Calculated properties

Cd2ZnTe3 in Imm2, -2% (010) biaxial strain
functional: PET-MAD-S 1.6 (machine-learned potential)
energy relative to the unstrained cell: 5.866 meV/atom
mean in-plane stress, positive in tension: -1.426 GPa

AlB5N6 in P31m
functional: PET-MAD-S 1.6 (machine-learned potential)
volume: 6.6 Å³/atom

SnGe in Fmmm
functional: GGA-PBE
density of states within about 0.2 eV of the Fermi level: 0.401 states/eV per atom
mean Fermi velocity: 8.829 10⁵ m/s

Sc4GaN5 in I4/mmm, cell parameters taken from Sc4InN5
functional: PET-MAD-S 1.6+D3(BJ) (machine-learned potential)
remark: without LO-TO splitting
top optical phonon: 657 cm-1

Hf3Ge3N8 in R3
functional: PET-OMat-S (machine-learned potential)
lowest optical phonon at the zone centre (negative if imaginary): 67.08 cm⁻¹

GeSi7 in P-43m
functional: GFN1-xTB (tight binding)
volume: 22.3 Å³/atom

Zr3HfO8 in P-4m2
functional: GGA-PBEsol
energy of formation: -3.57 eV/atom

Zr3TiO8 in I-42m
functional: GGA-PBEsol
lowest optical phonon at the zone centre (negative if imaginary): 97.84 cm⁻¹
mean electronic relative permittivity: 5.796

MgZnCl4 in C2/m, +3.6% (100) biaxial strain
functional: HSE06@PBE
computed smallest direct gap: 5.391 eV

InLiO in P4/mmm, under 5 GPa pressure
functional: PW91
density of states within about 0.2 eV of the Fermi level: 0.148 states/eV per atom

Bi2S3, freestanding sheet, uniaxial ε = +3% along the shortest lattice translation
functional: LDA
mean electron mass: 0.14 m_e

V10Pb3Si3 in P-62m
functional: MS2
density of states within about 0.4 eV of the Fermi level: 0.725 states/eV per atom

Hg2Zn5S6Se in R3m, -2.25% (0001) biaxial strain, out-of-plane dimension fixed
functional: GGA-PBE
energy relative to the unstrained cell: 10.55 meV/atom
mean in-plane stress, positive in tension: -3.360 GPa

Ga2PSb in P4/mmm
functional: GGA-PBEsol
volume: 20.1 Å³/atom

CoSi in Pmmn
functional: GGA-PBEsol
density: 6.639 g/cm³
mean distance to the nearest neighbour: 2.322 Å
lattice constant a: 2.707 Å
lattice constant b: 3.391 Å
lattice constant c: 4.742 Å
shortest distance from Co to another atom: 2.322 Å
experimental value: CoSi (P213): density = 6.58 g/cm³

Fe2Pt3Pd3 in P4mm, -0.75% (001) biaxial strain
functional: PET-OMat-S (machine-learned potential)
energy relative to the unstrained cell: 1.131 meV/atom
mean in-plane stress, positive in tension: -1.660 GPa

GeZnSn2O6 in R3
functional: SevenNet-0 (machine-learned potential)
remark: doubtful: it relaxed to a cell whose proportions differ from the given one's by over 8%
volume: 17.4 Å³/atom

GaB2N3 in Imm2, +1.6% (001) biaxial strain, out-of-plane dimension fixed
functional: GGA-PBEsol
remark: without LO-TO splitting
top optical phonon: 918 cm-1

zincblende CdSe, +2% (001) biaxial strain, out-of-plane dimension fixed
functional: GGA-PBEsol
remark: without LO-TO splitting
top optical phonon: 156 cm-1
experimental value: unstrained CdSe (zincblende, F-43m): zone-centre TO phonon = 169 cm⁻¹ (300 K)

Hg2SSe in P-4m2
functional: Stillinger-Weber (force field)
remark: without LO-TO splitting
top optical phonon: 338 cm-1

MgCdHgSe3 in P3m1, -1.6% (11-20) biaxial strain
functional: r²SCAN
hole mass (harmonic mean over directions): 0.196 m_e
energy relative to the unstrained cell: 3.550 meV/atom
mean in-plane stress, positive in tension: -1.188 GPa

SrAl6ZrO12 in C2, -2% biaxial strain in the (100) plane
functional: GGA-PBE
volume: 12.2 Å³/atom

ZrSi2N4 in Cc
functional: GFN1-xTB (tight binding)
computed smallest direct gap: 1.610 eV

diamond-cubic Ge in Fd-3m
functional: GGA-PBEsol
volume: 22.9 Å³/atom
experimental value: volume = 22.64 Å³/atom (298 K, diffraction)

RuIr3Si8 in Cmmm
functional: PET-OMat-S (machine-learned potential)
lowest optical phonon at the zone centre (negative if imaginary): 66.41 cm⁻¹

In2GaPAs2 in P3m1
functional: GGA-PBEsol
bulk modulus: 62 GPa

TaNb3C4 in R-3m
functional: r2SCAN+SOC
remark: doubtful: it includes the strain energy of another functional's geometry
energy of formation: -0.71 eV/atom

HfSn3S2Se6 in P3m1, +1.6% biaxial strain in the (0001) plane
functional: HSE06@PBE
computed band gap: 1.15 eV

Cs3ZnCl5 in I4/mcm, +1% strain applied along the [100] axis
functional: GGA-PBEsol
lattice constant c: 14.29 Å
density: 3.547 g/cm³
mean distance to the nearest neighbour: 2.782 Å
shortest distance from Cs to its first shell of neighbours: 3.386 Å
longest distance from Cs to its first shell of neighbours: 3.807 Å
mean transverse strain: -0.293 %
experimental value: unstrained Cs3ZnCl5 (I4/mcm): a = 9.242, c = 14.493 Å (292 K, diffraction)

Pb4MgSe3Te2 in R3m
functional: GGA-PBE
lowest optical phonon at the zone centre (negative if imaginary): 29.71 cm⁻¹

Cd2SSe in P3m1
functional: PBE+D3(BJ)
volume: 26.5 Å³/atom

Si2CO6 in C222
functional: GGA-PBE
remark: doubtful
hole mass (harmonic mean over directions): 2.437 m_e